formula  symmetry  system  experiment  method  remark  result
lithium indium disulfide (LiInS$_2$)  -  (11$\bar{2}$0) slab, about 8 Å thick (on the ordered crystal's own axes), with Se for the outermost S  -  PBEsol  -  electron affinity 3.9 eV
Al$_5$Ga$_2$  R$\bar{3}$m  -  -  PBE  -  density of states within about 0.4 eV of the Fermi level 0.407 states/eV per atom
NbTaNa$_2$O$_6$  R$\bar{3}$  -  -  PBE0@PBE  -  theoretical band gap 4.8 eV
Si$_3$GeSn$_2$  P3m1  -  -  PBEsol  -  formation energy 0.1 eV/atom
niobium diarsenide (NbAs$_2$)  I4/mmm  neutral vacant niobium site (Va$_{Nb}$), 27-atom cell, Nb-rich  -  PET-MAD-S 1.6 (machine-learned potential)  doubtful: it includes the strain energy of another functional's geometry  formation energy 2.2 eV
MgZn7O8  Amm2  neutral Mg-on-Zn antisite (site 3 of 4), 32-atom cell, from the pure elements  -  r2SCAN  -  formation energy -2.4 eV
rock-salt lead monoselenide  -  -  volume = 28.71 Å³/atom (diffraction)  PET-MAD-S 1.6 (machine-learned potential)  -  volume 30 Å³/atom
ThCu2Si2  I4/mmm  neutral Cu interstitial, 25-atom cell, from the pure elements  -  r2SCAN  -  formation energy 3.3 eV